{"formula": "MgSnF₆", "sg": "R-3", "xc": "PET-OMat-S (machine-learned potential)", "cell volume per atom [Å³ per atom]": 14.7}
{"formula": "Pd₂MgCu₃", "sg": "P4/mmm", "xc": "r2SCAN meta-GGA", "cell volume per atom [Å³ per atom]": 13.7}
{"formula": "CaAuZn₃", "sg": "I4mm", "xc": "vdW-DF2", "cell volume per atom [Å³ per atom]": 22.0}
{"formula": "CdSn₂I₄Br₂", "sg": "C2/m", "xc": "r²SCAN+rVV10", "cell volume per atom [Å³ per atom]": 37.1}
{"formula": "GaNbO₄", "sg": "I-4", "lab value": "GaNbO4 (C2): volume 12.59 Å³/atom (diffraction)", "xc": "DFT (PBEsol)", "cell volume per atom [Å³ per atom]": 25.0}
{"formula": "ZnS", "sg": "P3m1", "case": "+2.4% (0001) biaxial strain", "lab value": "unstrained ZnS (4-layer polytype, P63mc): volume 19.81 Å³/atom (diffraction)", "xc": "Stillinger-Weber (force field)", "cell volume per atom [Å³ per atom]": 20.2}
{"formula": "CrFe₄Pt", "sg": "F-43m", "xc": "HSE06 hybrid DFT", "cell volume per atom [Å³ per atom]": 13.8}
{"formula": "Ru₂NiAl₃", "sg": "P-3m1", "case": "+1.5% (0001) biaxial strain", "xc": "vdW-DF3-opt2", "cell volume per atom [Å³ per atom]": 13.2}
{"formula": "2H graphite (C)", "case": "+1% [1-100] uniaxial strain", "lab value": "unstrained C (P63/mmc): volume 8.82 Å³/atom (diffraction)", "xc": "r²SCAN+rVV10", "cell volume per atom [Å³ per atom]": 8.8}
{"formula": "LiZrAsO₅", "sg": "C2/c", "xc": "DFT (PBEsol)", "cell volume per atom [Å³ per atom]": 13.4}
{"formula": "Pb₂Bi₂STe₄", "sg": "R3m", "xc": "DFT-LDA", "cell volume per atom [Å³ per atom]": 31.7}
{"formula": "CoSc₂", "sg": "I4/mcm", "lab value": "volume 19.04 Å³/atom (diffraction)", "xc": "r2SCAN meta-GGA", "cell volume per atom [Å³ per atom]": 18.5}
{"formula": "BeCdSi₂As₄", "sg": "I-4", "case": "-1.5% [001] uniaxial strain", "xc": "r2SCAN meta-GGA", "cell volume per atom [Å³ per atom]": 21.3}
{"formula": "MnP", "sg": "Cmcm", "lab value": "MnP (Pnma): volume 12.34 Å³/atom (diffraction)", "xc": "r²SCAN+rVV10", "cell volume per atom [Å³ per atom]": 11.2}
{"formula": "PdAg₇", "sg": "Fm-3m", "xc": "GFN1-xTB (tight binding)", "cell volume per atom [Å³ per atom]": 18.5}
{"formula": "HfPd₂Al", "sg": "P6₃/mmc", "xc": "DFT (PBEsol)", "cell volume per atom [Å³ per atom]": 16.5}
{"formula": "Hg₃Zn₂Te₅", "sg": "I-4m2", "xc": "Stillinger-Weber (force field)", "cell volume per atom [Å³ per atom]": 31.5}
{"formula": "PtAu", "sg": "R-3m", "xc": "DFT (PBEsol)", "cell volume per atom [Å³ per atom]": 15.9}
{"formula": "Hg₃Zn₄S₇", "sg": "I-4m2", "xc": "PBEsol+D3", "cell volume per atom [Å³ per atom]": 21.4}
{"formula": "V₄CrMo₃", "sg": "Fmmm", "xc": "r2SCAN meta-GGA", "cell volume per atom [Å³ per atom]": 13.9}
{"formula": "Ta₅Fe", "sg": "P4/mmm", "case": "-1.2% (100) biaxial strain", "xc": "r²SCAN+rVV10", "cell volume per atom [Å³ per atom]": 16.5}
{"formula": "r-BN", "case": "under an applied pressure of 3 GPa", "lab value": "BN (F-43m) at ambient pressure: volume 5.91 Å³/atom (diffraction)", "xc": "GFN1-xTB (tight binding)", "cell volume per atom [Å³ per atom]": 8.1}
{"formula": "InAl₃P₃Sb", "sg": "R3m", "xc": "GFN1-xTB (tight binding)", "cell volume per atom [Å³ per atom]": 23.1}
{"formula": "Pb₃ZnSe₄", "sg": "I-42m", "xc": "r2SCAN meta-GGA", "cell volume per atom [Å³ per atom]": 34.9}